Calculations on Na2HgSnCl6 [#146] with rMGGAC yield a computed band gap of 2.19 eV. With DFT (r2SCAN), we obtain for lead zirconate [#38] (uniaxial strain ε = -1.5% along [001]) a computed band gap of 3.11 eV. With hybrid DFT (HSE06), we obtain for CuBiTe3 [#36] a computed band gap of 0.74 eV. Calculations on ZrPt2S6 [#12] (uniaxial strain ε = -1% along [010]) with TASK yield a computed band gap of 1.40 eV. Calculations on TiTaCo3Ni [#160] with PBEsol+DMFT yield a computed band gap of 0.00 eV. Calculations on wurtzite InP [P63mc] (-0.8% biaxial strain in the (10-10) plane) with vdW-DF3-opt2 yield a computed band gap of 0.53 eV. As measured, InP (P63mc) has a band gap of 1.42 eV (nanostructure, 300 K, photoluminescence). With hybrid DFT (HSE06), we obtain for RbLiH2Br2Cl2 [#5] (C2 ordered phase, 22% dissimilar pairs) a computed band gap of 5.76 eV. With hybrid DFT (HSE06), we obtain for reidite (zirconium silicate) a computed band gap of 6.05 eV. When ZrSiO4 (phase not stated) is measured, the band gap is 6.5 eV (approximate). Calculations on In2BiSe [#166] with rMS-RPBEl yield a computed band gap of 0.00 eV. With r²SCAN0, we obtain for double perovskite Sr2CrTaO6 (FM state) a computed band gap of 5.15 eV. With SOGGA, we obtain for Ca3Mg3In2Ga [#189] a computed band gap of 0.00 eV. With TASK, we obtain for P2S3O2 [#15] a computed band gap of 0.00 eV. Calculations on TaV3Ir2Co4 [#38] with DFT (r2SCAN) yield a computed band gap of 0.00 eV. With B1WC, we obtain for KRuO3 [#14] (-0.5% isotropic strain within the (001) plane) a computed band gap of 2.03 eV. With hybrid DFT (HSE06), we obtain for Fe2CoMn3 [#10] (remark: not the ground state; doubtful) a computed band gap of 0.00 eV. With v2-sregTM, we obtain for CsPtF6 [R-3m] (-1% uniaxial strain along [1-100]) a computed band gap of 0.00 eV. With DFT (PBEsol), we obtain for V2Mn3Al [#123] a computed band gap of 0.00 eV. Calculations on manganese aluminum [#221] (uniaxial strain ε = -0.75% along [111]) with DFT (PBEsol) yield a computed band gap of 0.00 eV. Calculations on YTiMoIr2 [#119] with HSE03 yield a computed band gap of 0.00 eV. With hybrid DFT (HSE06), we obtain for corundum-type In2O3 [R-3c] (-4.5% uniaxial strain along [1-100], other dimensions held) a computed band gap of 2.99 eV. Experimentally, unstrained In2O3 (corundum type, R-3c) has a band gap of 3.0 eV (approximate). With GW (G₀W₀@r²SCAN), we obtain for coesite (silica) [#15] (+0.8% isotropic strain within the (010) plane) a computed band gap of 8.90 eV. When unstrained SiO2 (phase not stated) is measured, the band gap is 9.0 eV (300 K). Calculations on PdNi2In [#119] with PBEsol+DMFT yield a computed band gap of 0.00 eV. Calculations on Cu3AsS4 [Pmn21] with HSEsol yield a computed band gap of 0.95 eV. Experiment gives Cu3AsS4 (Pmn21) a band gap of 1.36 eV. With r²SCAN+D4, we obtain for C15H7Cl2N4O2 [#14] (remark: doubtful: the cell isn't fully relaxed) a computed band gap of 0.35 eV.